{"compound": "Heusler Co2TiAl", "space_group": "Fm-3m", "method": "DFT (r2SCAN)", "maximum local magnetic moment [μ_B]": 1.12, "μ_0M_s [T]": 0.00, "magnitude of the spin polarisation P at the Fermi energy [%]": 0.00, "E(lowest non-FM order) − E(FM) [meV per magnetic atom]": -24, "measured": "ordered moment 0.35 μB (for Co), saturation moment per atom 0.175 μB (L2_1)"}
{"compound": "tetragonal FeCa2O3Cl", "space_group": "P4/nmm", "method": "DFT (r2SCAN)", "maximum local magnetic moment [μ_B]": 3.60, "μ_0M_s [T]": 0.00, "E(lowest non-FM order) − E(FM) [meV per magnetic atom]": -283, "measured": "ordered moment 3.89 μB (for Fe, 4 K, neutron powder diffraction)"}
{"compound": "MnGa2O4", "space_group": "Imma", "method": "DFT (r2SCAN)", "maximum local magnetic moment [μ_B]": 4.11, "μ_0M_s [T]": 0.00, "E(lowest non-FM order) − E(FM) [meV per magnetic atom]": -58, "measured": "MnGa2O4 (spinel, Fd-3m): ordered moment 3.6 μB (for Mn, Mn2+ on tetrahedral A sites, neutron diffraction)"}
{"compound": "Mn3SnH", "space_group": "Pm-3m", "method": "DFT (r2SCAN)", "maximum local magnetic moment [μ_B]": 3.18, "μ_0M_s [T]": 0.00, "magnitude of the spin polarisation P at the Fermi energy [%]": 0.00, "E(lowest non-FM order) − E(FM) [meV per magnetic atom]": -91}
{"compound": "monoclinic FeCu3Na4O8", "space_group": "C2/m", "method": "r2SCAN+U", "remark": "the magnetic order is undecided", "maximum local magnetic moment [μ_B]": 3.19, "μ_0M_s [T]": 0.33, "magnitude of the spin polarisation P at the Fermi energy [%]": 99, "E(lowest non-FM order) − E(FM) [meV per magnetic atom]": -1}
{"compound": "Tc3Tl2S2", "space_group": "C2/m", "method": "r2SCAN+rVV10", "remark": "the magnetic order is undecided", "maximum local magnetic moment [μ_B]": 0.77, "μ_0M_s [T]": 0.17, "magnitude of the spin polarisation P at the Fermi energy [%]": 22}
{"compound": "trigonal GaCoMn", "space_group": "P3m1", "method": "DFT (r2SCAN)", "remark": "the magnetic order is undecided", "maximum local magnetic moment [μ_B]": 3.29, "μ_0M_s [T]": 0.33, "magnitude of the spin polarisation P at the Fermi energy [%]": 62, "E(lowest non-FM order) − E(FM) [meV per magnetic atom]": -17}
{"compound": "monoclinic NaGe2VO6", "space_group": "C2/c", "method": "DFT (r2SCAN)", "maximum local magnetic moment [μ_B]": 1.50, "μ_0M_s [T]": 0.00, "E(lowest non-FM order) − E(FM) [meV per magnetic atom]": -6}
{"compound": "Co5Al4Si", "space_group": "P4/mmm", "method": "DFT (r2SCAN)", "remark": "the magnetic order is undecided", "maximum local magnetic moment [μ_B]": 0.73, "μ_0M_s [T]": 0.18, "magnitude of the spin polarisation P at the Fermi energy [%]": 60, "E(lowest non-FM order) − E(FM) [meV per magnetic atom]": 1}
{"compound": "orthorhombic Ti3Ba3O8", "space_group": "Cmcm", "method": "DFT (r2SCAN)", "maximum local magnetic moment [μ_B]": 0.47, "μ_0M_s [T]": 0.11, "magnitude of the spin polarisation P at the Fermi energy [%]": 81}
{"compound": "orthorhombic Co3TaSc2", "space_group": "Cmmm", "method": "r2SCAN+rVV10", "maximum local magnetic moment [μ_B]": 1.33, "μ_0M_s [T]": 0.28, "magnitude of the spin polarisation P at the Fermi energy [%]": 60, "E(lowest non-FM order) − E(FM) [meV per magnetic atom]": 69}
{"compound": "FeIn3", "space_group": "P42/mnm", "method": "DFT (r2SCAN)", "maximum local magnetic moment [μ_B]": 2.36, "μ_0M_s [T]": 0.27, "magnitude of the spin polarisation P at the Fermi energy [%]": 84, "E(lowest non-FM order) − E(FM) [meV per magnetic atom]": 26}
{"compound": "orthorhombic CrCoO4", "space_group": "Cmcm", "method": "r2SCAN+U", "maximum local magnetic moment [μ_B]": 2.58, "μ_0M_s [T]": 0.00, "E(lowest non-FM order) − E(FM) [meV per magnetic atom]": -6}
{"compound": "NiAs-type VP", "space_group": "P6_3/mmc", "method": "DFT (r2SCAN)", "maximum local magnetic moment [μ_B]": 1.15, "μ_0M_s [T]": 0.00, "magnitude of the spin polarisation P at the Fermi energy [%]": 0.00, "E(lowest non-FM order) − E(FM) [meV per magnetic atom]": -67}
{"compound": "rhombohedral RuPb2CaO6", "space_group": "R-3", "method": "DFT (r2SCAN)", "maximum local magnetic moment [μ_B]": 1.20, "μ_0M_s [T]": 0.17, "magnitude of the spin polarisation P at the Fermi energy [%]": 100, "E(lowest non-FM order) − E(FM) [meV per magnetic atom]": 16}
{"compound": "Ruddlesden–Popper V3Sr4O10", "method": "r2SCAN+U", "remark": "the magnetic order is undecided", "maximum local magnetic moment [μ_B]": 1.01, "μ_0M_s [T]": 0.00, "magnitude of the spin polarisation P at the Fermi energy [%]": 0.00}